Computed values

According to PBE+D3(BJ), trigonal AlGaP2 in P-3m1 has a calculated density of 3.103 g/cm3, an average nearest-neighbor distance ⟨dNN⟩ of 2.306 Å, an a-axis length of 3.852 Å, a c lattice constant of 13.21 Å and an average distance from the Ga site to its 3 nearest neighbors of 2.314 Å.
According to DFT (PBEsol), cubic SrClI in F-43m has a harmonic average of the effective mass of holes over crystal directions of 0.853 m₀.
At the PBE+U level, Ba2LaNi3O7 in Pmmm shows a largest atomic spin magnetic moment of 1.690 Bohr magnetons.
At the GFN1-xTB (tight binding) level, Si6GeSn5 in P3m1 (-3% biaxial strain in the (0001) plane) shows a V/N of 25.5 Å³ per atom.
According to DFT (PBEsol), Fe5Co6Pt2Ni in P4mm (+3% uniaxial strain along [110]) has a mean transverse normal strain of -0.924 %.
At the DFT (PBEsol) level, NiAg in P4/mmm shows a net magnetization of 0.14 μB/atom.
At the MACE-MPA-0 (machine-learned potential) level, hexagonal Tl3ClBr2 in P-6m2 (+1.12% [0001]/[1-100] shear strain) shows a strain-induced change in total energy of 0.135 meV atom⁻¹ and a shear stress component of 0.103 GPa.
At the WC level, cubic zirconia in Fm-3m shows a ΔE relative to P21/c of 36.03 meV atom⁻¹.
At the DFT (PBEsol) level, SrZrO3 in Pnma (+0.75% uniaxial strain along [010]) shows a V/N of 13.7 Å³ per atom. Experimentally, unstrained SrZrO3 (Pnma) has a volume of 13.79 Å³/atom (diffraction).
At the WC level, orthorhombic Al3PAsSb in Imm2 shows a V/N of 24.3 Å³ per atom.
At the GFN1-xTB (tight binding) level, Ag2HgI4 in I-4 shows a theoretical minimum direct band gap of 3.265 eV. As measured, Ag2HgI4 (I-4) has a band gap of 2.45 eV (nanostructure, diffuse reflectance).
According to r2SCAN meta-GGA, monoclinic GeSi2O6 in C2 (-1.5% uniaxial deformation along [001]) has a theoretical minimum direct band gap of 5.458 eV.
At the PBE+D3(BJ) level, trigonal MoVS2Se2 in P3m1 (-1.2% biaxial strain parallel to (0001)) (remark: doubtful: the average over energy may be far from the value at the Fermi level itself, and can even change the other way) shows an electronic DOS in a window of about ±0.2 eV centered on the Fermi energy of 0.299 states/eV per atom and a spin polarization near the Fermi level of -27.38 %.
According to DFT (PBEsol), rhombohedral AgCu4PdSn2 in R3m has a V/N of 15.0 Å³ per atom.
At the DFT (PBEsol) level, monoclinic HfVS4 in P21/m shows a net magnetization of 0.17 μB/atom.
At the DFT (PBE) level, trigonal CdSiNSb in P3m1 (+0.75% uniaxial deformation along [1-100]) (remark: without LO-TO splitting) shows a highest phonon wavenumber at q = 0 (without LO–TO splitting) of 835 cm-1.
According to DFT-LDA, AlBN2 in R3m has a V/N of 8.0 Å³ per atom.
According to DFT (PBE), hexagonal Rb2CdHfSe4 in P-6m2 (-0.75% biaxial strain parallel to (0001)) has an a-axis length of 4.688 Å, a c lattice constant of 15.02 Å, a calculated density of 4.518 g/cm3, an average nearest-neighbor distance ⟨dNN⟩ of 2.771 Å, a shortest Se nearest-neighbour distance of 2.533 Å and a first-shell Se bond distance (max.) of 2.706 Å.
According to LDA+U, grattarolaite (Fe3PO7) (+1.2% biaxial strain parallel to (0001)) (remark: not the ground state) has a harmonic average of the effective mass of holes over crystal directions of 1.950 m₀ and a largest atomic spin magnetic moment of 4.294 Bohr magnetons. Experiment gives unstrained Fe3PO7 (rhombohedral, R3m) an ordered moment of 4.14 μB (for Fe, neutron powder diffraction).
According to DFT (PBEsol), orthorhombic BaSrHf2O6 in Pmm2 (at 3 gigapascals) has a CBM effective mass of 0.45 m₀.
According to LAK, rutile SnO2 in P42/mnm (+1.6% uniaxial strain along [001]) has a theoretical minimum direct band gap of 1.818 eV. Experimentally, unstrained SnO2 (tetragonal, P42/mnm) has a band gap of 3.6 eV.
At the CHGNet 0.3.0 (machine-learned potential) level, Ce2SnS5 in Pbam (+0.5% biaxial strain in the (100) plane) (remark: doubtful: it relaxed to a cell whose proportions differ from the given one's by over 8%) shows a strain-induced change in total energy of 0.266 meV atom⁻¹ and a mean in-plane normal stress in the tension-positive convention of 0.371 GPa.
According to DFT (PBE), beta-silicon nitride in P63/m (initialized in the P63/m phase) (remark: without LO-TO splitting) has a highest phonon wavenumber at q = 0 (without LO–TO splitting) of 1028 cm-1. When it is measured, the highest zone-centre phonon is 1047 cm⁻¹ (Raman).
According to DFT-LDA, hexagonal Sc2CuS3Se in P-6m2 has a net magnetization of 0.00 μB/atom.